First-principles data

Task: estimate the PBE result for Y₂Ir₂In [P4/mbm].
Answer: magnetic moment per atom 0.00 Bohr magnetons per atom

Task: estimate the PBE result for BaCaSc₂O₅ [P4/mmm].
Answer: magnetic moment per atom 0.00 Bohr magnetons per atom

Q: What does r2SCAN give for LuCo₄B [Cmmm] (no spin)?
A: The volume is 11.5 Å³ per atom.

Task: estimate the r2SCAN result for ytterbium pyrosilicate [C2/m].
Answer: volume 12.7 Å³ per atom
In experiments on it, the volume is 12.62 Å³/atom (diffraction).

Task: estimate the r2SCAN result for Au₃BO₃ [R3̄c].
Answer: calculated lowest direct bandgap 1.03 eV

Task: estimate the r2SCAN result for strontium-intercalated graphite (SrC₆).
Answer: magnetic moment per atom 0.00 Bohr magnetons per atom

Q: What does PBE give for NaMgBi [P4/nmm]?
A: The formation enthalpy is -0.42 eV/atom.

Task: estimate the r2SCAN+rVV10 result for ThMn₆Sn₆ [Immm].
Answer: magnetic moment per atom 1.57 Bohr magnetons per atom

Q: What does r2SCAN give for Zr₅FeSb₃ [P6₃/mcm]?
A: The largest atomic magnetic moment is 2.43 μB, the μ_0M_s is 0.00 T, the absolute spin polarisation at the Fermi level is 0.0 % and the FM stabilisation energy against the most favourable competing order is -8 meV per magnetic atom.

Task: estimate the r2SCAN+rVV10 result for As₂S [P2₁/m].
Answer: volume 24.1 Å³ per atom

Task: estimate the PBE result for PrSiB₃ [Cmmm] (remark: 4f moments left out).
Answer: magnetic moment per atom 0.00 Bohr magnetons per atom

Task: estimate the HSE06 result for YCuMgSeS₂ [Cmcm].
Answer: magnetic moment per atom 0.00 Bohr magnetons per atom

Q: What does r2SCAN+rVV10 give for Cs₂CdICl₃ [P2₁/m]?
A: The magnetic moment per atom is 0.00 Bohr magnetons per atom.

Task: estimate the r2SCAN result for CaMnN2 [R-3m].
Answer: largest atomic magnetic moment 2.76 μB, μ_0M_s 0.00 T and FM stabilisation energy against the most favourable competing order -4.8 meV per magnetic atom

Q: What does r2SCAN give for Cs₂NiO₃ [C2/c]?
A: The formation enthalpy is -1.17 eV/atom.

Task: estimate the r2SCAN result for dirubidium chromate [C2/m].
Answer: calculated lowest direct bandgap 3.43 eV

Task: estimate the r2SCAN result for FeSi2 [P4/mmm].
Answer: compression modulus 197 GPa
In experiments on it, the bulk modulus is 182 GPa (α).

Q: What does r2SCAN give for Co₃Os₂Si [P6₃/mmc]?
A: The formation enthalpy is -0.01 eV/atom.

Q: What does r2SCAN give for GdNi₂Si [Cmcm]?
A: The compression modulus is 130 GPa.

Task: estimate the HSE06 result for ferric fluoride [P6₃22].
Answer: magnetic moment per atom 0.00 Bohr magnetons per atom

Q: What does r2SCAN give for BiInS₃ [Pnma]?
A: The density is 5.69 g/cm3, the energy above the convex hull of competing phases is -6 meV atom⁻¹ and the cohesion energy is 3.31 eV/atom.

Task: estimate the PBEsol+DMFT at 600 K with a fixed double counting result for TiNi₄As₂ [P4₂/mnm] (double counting: fixed, kelvin: 600).
Answer: percentage of magnetic-ion-derived states at the poorer edge of the DMFT gap Eg, reported as 0 if Eg is zero or set by a wide band 0.0 %

Q: What does r2SCAN linear response give for KMnCrTe2 [P42/mmc] (transition: Néel)?
A: The Weiss temperature from linear-response exchange parameters is -1885 K, the spin-wave bandwidth (linear response) is 136 meV and the magnon velocity from linear response is 44.0 km/s.

Task: estimate the r2SCAN+U result for SrMnSi₂O₆ [Imm2].
Answer: calculated lowest direct bandgap 4.59 eV

Task: estimate the r2SCAN+rVV10 result for BaAu2SnSe4 [I222].
Answer: volume 28.8 Å³ per atom

Task: estimate the r2SCAN+U result for RbLi2FeF6 [R-3] (remark: the magnetic order is undecided).
Answer: magnetic moment per atom 0.50 Bohr magnetons per atom

Task: estimate the PBE result for MnCoP₂ [Pmn2₁].
Answer: density 6.39 g/cm3, energy above the convex hull of competing phases -27 meV atom⁻¹, cohesion energy 4.61 eV/atom and Fermi-level density of states 0.22 per eV per atom

Task: estimate the PBE result for CsTaF6 [R-3m].
Answer: formation enthalpy -3.30 eV/atom

Q: What does r2SCAN+rVV10 give for MnThSe₃ [Cmcm]?
A: The density is 7.32 g/cm3, the energy above the convex hull of competing phases is -1 meV atom⁻¹ and the cohesion energy is 5.20 eV/atom.

Task: estimate the r2SCAN+U result for FeBrF₂ [P4₂/mnm].
Answer: largest atomic magnetic moment 3.94 μB, μ_0M_s 0.00 T and FM stabilisation energy against the most favourable competing order -79 meV per magnetic atom

Q: What does r2SCAN+rVV10 give for Ir₂Se₂BrCl [P2/m]?
A: The magnetic moment per atom is 0.00 Bohr magnetons per atom.

Q: What does PBEsol give for V₂Fe₄BeZn [R3̄m]?
A: The density is 7.80 g/cm3 and the Fermi-level density of states is 0.90 per eV per atom.